First-principles data

Compound	Space group	Case	Functional	Remark	Result	experiment
triclinic Al2 Cu4 In2 S6 Se1 Te1	P1, #1	at a pressure of 0.5 GPa	hybrid DFT (HSE06)	-	theoretical direct gap Eg,dir 1.851 eV	-
rhombohedral Al1 B2 Lu1 O6	R-3, #148	-	DFT (PBEsol)	-	formation energy per atom -3.0 eV per atom	-
monoclinic Be2 Hg1 S4 Zn1	Cm, #8	-	DFT (PBEsol)	-	directionally averaged hole effective mass (harmonic mean) 0.482 m_e	-
tetragonal Hg2 Te5 Zn3	I-4m2, #119	biaxial ε∥ = -1.5%, (001) plane	DFT (r2SCAN)	-	ΔE vs. the undeformed cell 2.625 meV atom⁻¹; average in-plane stress (tensile positive) -0.858 GPa	-
orthorhombic Al1 Ga2 N2 P1	Imm2, #44	-	PET-MAD-S 1.6 (machine-learned potential)	-	GH 81.50 GPa; E_Hill 205.1 GPa; ν (Hill average) 0.259; theoretical Vickers hardness (Hv, empirical model) 12.31 GPa; longitudinal wave velocity of the polycrystalline aggregate 7.406 km s⁻¹; transverse wave speed cT in a polycrystalline solid 4.227 km s⁻¹	-
YScInN3	Imm2	+0.75% uniaxial strain along [001]	MS2	doubtful	directionally averaged hole effective mass (harmonic mean) 0.621 m_e	-
tetragonal Co1 In1 Mn1	I4mm, #107	-	DFT (LDA)	-	orbital part of the moment on the most strongly magnetic element 0.027 μB	-
cubic Ba2 Nd1 O6 Ru1	Fm-3m, #225	-	DFT (PBEsol)	doubtful: the run may have ended in a false, metastable or unconverged electronic or spin state	DOS near EF (about ±0.2 eV) 1.038 states/eV per atom; spin polarisation near the Fermi level -26.43 %; largest local magnetic moment (spin contribution) 1.166 μB	Ba2 Nd1 O6 Ru1 (P21/c): ordered moment 2.3 μB (powder, for Nd, 7 K, neutron diffraction)
yttrium gallium garnet (Y3Ga5O12)	-	-	SevenNet-0 (machine-learned potential)	-	volume per atom 12 Å³/atom	volume 11.55 Å³/atom (diffraction)
Ga10N8AsP	C222	-	DFT (PBEsol)	-	DOS near EF (about ±0.4 eV) 0.071 states/eV per atom	-
Tl2H4AsPO8	C2	-	MACE-MPA-0 (machine-learned potential)	-	volume per atom 15 Å³/atom	-
SiH8	I-4m2	-	evGW@r²SCAN	-	theoretical energy band gap 12.6 eV	-